Calculated properties

At the r²SCAN level, CoIr2Ru (space group P4/mmm, No. 123) (remark: doubtful) shows a modulus of rigidity (Hill average) of 190.8 GPa, a Hill-averaged Young's modulus of 474.9 GPa, an elastic stiffness coefficient c11 of 609.1 GPa, an elastic stiffness coefficient c12 of 105.6 GPa, an elastic stiffness coefficient c13 of 224.0 GPa and an elastic stiffness coefficient c33 of 461.0 GPa.
At the DFT-LDA level, the (110) surface of Zr4CrZn3 (space group P4/mmm) (11.6 Å film) shows a density of states within about 0.2 eV of the Fermi energy of 0.908 states/eV per atom, a spin polarization near EF of -8.22 % and a maximum site-projected spin moment of 1.833 μ_B.
At the GGA-PBEsol level, Be substituting for Al in ZnAl2O4 spinel (space group Fd-3m) (1 in 8) (remark: doubtful: the moment doesn't fit the electron count, so bands are partly filled on this k-mesh) shows a calculated largest energy gap near the Fermi level of 4.050 eV and a calculated gap between the highest occupied and lowest unoccupied levels of 0.000 eV.
According to HISS, a neutral O interstitial in V6Ge2P (space group P31m) (27-atom cell) has a density of states within about 0.4 eV of the Fermi energy of 0.465 states/eV per atom.
According to r²SCAN, Gd substituting for La (13-fold site) in La3Zn2 (space group I4/mmm) (1 in 15) (remark: doubtful: the cells may be in different spin or electronic states, so their differences needn't come from the stated change) has a ΔE_sub of -0.10 eV.
At the DFT-LDA level, lead on the antimony site in CuAgSb (space group P4/nmm, No. 129) (1 in every 8 substituted) (remark: doubtful: it includes the strain energy of another functional's geometry) shows a ΔE_sub of 0.27 eV.
At the DFT-LDA level, Si substituting for P in TiP2O6F2 (space group P-3) (1 in 6) (remark: doubtful: it includes the strain energy of another functional's geometry) shows a ΔE_sub of 0.93 eV.
According to GGA-PBEsol, Ni5Rh3Ag (space group Fmm2, No. 42) has a cell volume per atom of 12.3 Å³ per atom.
At the PET-OMAD-S (machine-learned potential) level, Nb2Ti4CN5 (space group C2/m, No. 12) shows a ΔEf of -1.59 eV per atom.
According to SevenNet-l3i5 (machine-learned potential), CuAl11 (space group C2/m) has a modulus of rigidity (Hill average) of 18.06 GPa, a Hill-averaged Young's modulus of 50.11 GPa, a Poisson's ratio (Hill) of 0.387, a polycrystalline longitudinal sound velocity of 5.620 km/s, a polycrystalline transverse sound velocity of 2.409 km/s and a Debye temperature from elastic constants of 321.5 K.
At the MACE-MPA-0 (machine-learned potential) level, the (001) surface of scheelite-type strontium chromate (thickness t = 12.3 Å) shows a surface formation energy of 0.39 J/m².
At the DFT-LDA level, a neutral oxygen vacancy defect (next to 3 Zn) in Zn3NaKO4 (space group Cm, No. 8) (27-atom cell, chemical potentials of the pure elements) (remark: doubtful: it includes the strain energy of another functional's geometry) shows an energy of formation of 4.30 eV.
According to r²SCAN, the (100) surface of GaIr2YSi (space group P4/nmm, No. 129) (thickness t = 8.1 Å) has an E_vac − EF of 4.20 eV.
According to AM05, Br substituting for O (next to 1 Ge and 2 Si) in GeSiO4 (space group Cmmm) (1 in 16) (remark: doubtful: the moment doesn't fit the electron count, so bands are partly filled on this k-mesh) has a total spin magnetic moment of the cell of 0.892 μ_B and a maximum site-projected spin moment of 0.325 μ_B.
According to SevenNet-l3i5 (machine-learned potential), a neutral hafnium vacancy defect (next to 5 Ge, 6 Hf and 4 Ti) in Ti5Hf5Ge6 (space group Amm2, No. 38) (32-atom cell, chemical potentials of the pure elements) has an energy of formation of 2.20 eV.
According to GGA-PBEsol, NiFe2As (space group I-4, No. 82) has a polycrystalline transverse sound velocity of 2.693 km/s and a Debye temperature from elastic constants of 396.7 K.
At the r²SCAN level, hydrogen on the oxygen site in rock-salt calcium oxide (space group Fm-3m, No. 225) (1 in every 27 substituted) shows a ΔE_sub of 6.66 eV.
At the MACE-MPA-0 (machine-learned potential) level, Al3Zr5 (space group I4/mcm, No. 140) shows a ΔEf of -0.38 eV per atom. Experiment gives Al3Zr5 (I4/mcm) a formation enthalpy of -384 kJ/mol, or -0.4975 eV/atom (Knudsen effusion).
At the HSE level, a neutral tellurium vacancy defect (site 1 of 3) in a sheet of Mo2SeTe3 (cell size N_atoms = 36) shows a density of states within about 0.4 eV of the Fermi energy of 0.237 states/eV per atom.
At the r²SCAN level, the (001) surface of AlGa2InO6 (space group C2/c, No. 15) (thickness t = 10.4 Å) shows an electron affinity χ of 4.77 eV.
According to DFT-LDA, the (110) surface of In2NiPd (space group Fm-3m, No. 225) (thickness t = 6.8 Å) has an E_vac − EF of 4.57 eV.
At the r²SCAN level, a neutral niobium vacancy defect (14-fold site) in VNb8 (space group I4/mmm, No. 139) (cell size N_atoms = 27) shows a mean outward displacement of first-shell atoms from the defect site of -0.021 angstrom and a greatest distance moved by any host atom of 0.148 angstrom.
According to r²SCAN, the (110) surface of Ta8Ti (space group I4/mmm, No. 139) (thickness t = 13.9 Å) has a mean nearest-neighbour distance of 2.783 angstrom, a film thickness measured between the outermost atomic centers of 11.46 angstrom and a smallest interatomic separation of 2.753 angstrom.
At the MACE-MPA-0 (machine-learned potential) level, BiBa9As2O3 (space group P-3m1, No. 164) (remark: doubtful: the cell and its end members may not have kept one structure) shows a mixing energy relative to Ba3BiO and Ba3AsO in the Pm-3m structure of 0.369 meV atom⁻¹.